Simulation summary

Compound  Symmetry  experiment  Theory  Result
UAs2  P4/nmm  formation enthalpy -252 kJ/mol, or -0.8706 eV/atom (298 K)  PBE+D3  ΔEf -0.65 eV/atom
ScNi2  Fd-3m  -  AM05  Sc spin moment 0.00 μ_B; Ni spin moment 0.00 μ_B
B2 MgAg  -  volume 18.00 Å³/atom (diffraction)  BLYP  atomic volume 19.3 A^3/atom
Ag2VI3O11  Pbca  -  B3LYP  calculated Eg 3.01 eV
PrB6  Pm-3m  a = 4.13 Å (cubic, X-ray diffraction)  optB88-vdW  a-axis length 4.144 Å
AgNbO3  Pbcm  -  r²SCANh  ΔEf -2.10 eV/atom
spinel ZnCr2Se4  -  a = 10.443 Å (cubic)  HSEsol  a-axis length 10.434 Å
Ba4Cu3Ge20  Pm-3n  -  RPBE  ΔEf -0.26 eV/atom
tetragonal TlInTe2  I4/mcm  volume 32.28 Å³/atom (diffraction)  PBE0  atomic volume 34.0 A^3/atom
fluorite-type CoSi2  -  volume 12.87 Å³/atom (diffraction)  RPBE  atomic volume 13.1 A^3/atom
BeI2  I41/acd  volume 33.01 Å³/atom (diffraction)  SCAN  atomic volume 35.0 A^3/atom
CsCl-type TmAu  Pm-3m  a = 3.516 Å (diffraction)  PBE  a-axis length 3.552 Å